Computed values

- Al2In2P2AsSb (Pmm2): r2SCAN+D3(BJ)-ATM formation energy -0.40 eV per atom
- monoclinic ZrTaNbMo3C6 (Pm): MACE-MPA-0 (machine-learned potential) formation energy -0.28 eV per atom
- WMoSe2Te2 (Pm): PET-OMat-S+D3(BJ) (machine-learned potential) formation energy -0.38 eV per atom
- Ni3Zn3Ge2 (Pmm2): PBEsol formation energy -0.12 eV per atom
- La4MnFeCo2Si4 (I-42m): PET-OMat-S (machine-learned potential) formation energy -0.62 eV per atom
- cubic Na2BiNbO6 (Fm-3m): r2SCAN formation energy -1.96 eV per atom
- AlB2-type lutetium diboride (P6/mmm): MACE-MPA-0 (machine-learned potential) formation energy -0.71 eV per atom
- trigonal ordered ZnS0.5Se0.5 (P3m1): PBEsol formation energy -0.73 eV per atom
- Ta3VSe8 (C2/m): LDA (remark: doubtful: it includes the strain energy of another functional's geometry) formation energy -0.77 eV per atom
- orthorhombic HfNb3N4 (Imm2): PBE formation energy -1.27 eV per atom
- monoclinic Bi3Sb3SeS2Te6 (Cm): r2SCAN+D4 (remark: doubtful: it includes the strain energy of another functional's geometry) formation energy -0.26 eV per atom
- tetragonal Li2AgNbS4 (P-42m): PBE formation energy -0.94 eV per atom
- cubic hafnium silicate (F-43m): vdW-DF-cx (remark: doubtful: it includes the strain energy of another functional's geometry) formation energy -2.98 eV per atom; vs measured: HfSiO4 (I41/amd): formation enthalpy -2050 kJ/mol, or -3.542 eV/atom (powder, 298 K, drop solution calorimetry)
- monoclinic Mg6SeSTe4 (Cm): PET-OMat-S (machine-learned potential) formation energy -0.94 eV per atom
- orthorhombic LiZn (Cmmm): PBE formation energy -0.20 eV per atom
- ZnHgTe2 (R3m): SevenNet-l3i5 (machine-learned potential) formation energy -0.31 eV per atom